formula; space group; theory; magnetization M [μB per atom]; lab value
Co2Al5; P63/mmc; DFT (PBEsol); 0.00; -
alpha-lithium iridate; C2/m; BLYP; 0.00; -
rock-salt EuSe; Fm-3m; revPBE; 3.50; saturation moment per atom 3.5 μB (rock salt, 0 K, saturation magnetisation)
D03 Fe3Ga; Fm-3m; DFT (LDA); 1.39; -
B2 TiCo; Pm-3m; revPBE+D3; 0.42; -
NaCl-type ytterbium(III) phosphide; -; optB86b-vdW; 0.00; -
kalininite (zinc thiochromite); -; HSEsol; 0.86; saturation moment per atom 0.8571 μB (single crystal, in a saturating field, 1.5 K, pulsed-field magnetisation)
D022 TaPd3; I4/mmm; r²SCAN+D4; 0.00; -